First-principles data

compound; space group; system; lab value; method; result
trigonal LiNbO3; -; rhodium substitutional on lithium (RhLi), 1/14 substitution; -; r2SCAN meta-GGA; "lattice constant a 5.153 Å; lattice constant c 13.94 Å; mean distance from the doped site to its 6 nearest neighbours 2.258 Å; change in volume per atom 0.978 %"
NaCaP; F-43m, no. 216; -; -; HSE06 hybrid DFT; "lattice constant a 6.765 Å; density 2.018 g/cm³; mean distance to the nearest neighbour 2.929 Å; shortest distance between two atoms 2.929 Å"
La2PdGe2; C2/m, no. 12; neutral germanium on the palladium site (GePd), 30-atom host supercell, chemical potentials taken from the elemental phases; -; r2SCAN meta-GGA; defect formation energy 0.93 eV
Nb2Mo3Se10; Cm; -; -; r²SCAN+D3(BJ); density of states within about 0.4 eV of the Fermi level 0.280 states/eV per atom
Zn3S2Te; Imm2, no. 44; neutral vacant tellurium site (VTe), 30-atom host supercell, chemical potentials taken from the elemental phases; -; PET-OMat-S+D3(BJ) (machine-learned potential); defect formation energy 2.54 eV
Ti2Ag; I4/mmm, no. 139; aluminum substitutional on titanium (AlTi), 1/18 substitution; -; DFT (PBEsol); substitution energy -0.53 eV
Pt4Pd5Zn; Pmmm, no. 47; (110)-oriented surface, film thickness 9.0 Å; -; HISS; work function 5.39 eV
wolframite-type MgWO4; -; -; band gap = 4.06 eV (wolframite, monoclinic); r²SCAN+rVV10; "calculated widest gap near the Fermi level 3.896 eV; calculated gap between filled and empty levels 3.896 eV"
VCd3Ga3; R-3m; -; -; r2SCAN meta-GGA; energy of formation 0.04 eV per atom
In5CP2N2; C2/m, no. 12; -; -; r2SCAN meta-GGA; density of states within about 0.4 eV of the Fermi level 0.412 states/eV per atom
Rb2WClI2Br3; Fmm2, no. 42; -; -; DFT (PBEsol); energy of formation -1.10 eV per atom
TaMoIr2; P4/mmm, no. 123; neutral vacant iridium site (VIr), 32-atom supercell; -; r²SCAN+SOC; density of states within about 0.4 eV of the Fermi level 0.739 states/eV per atom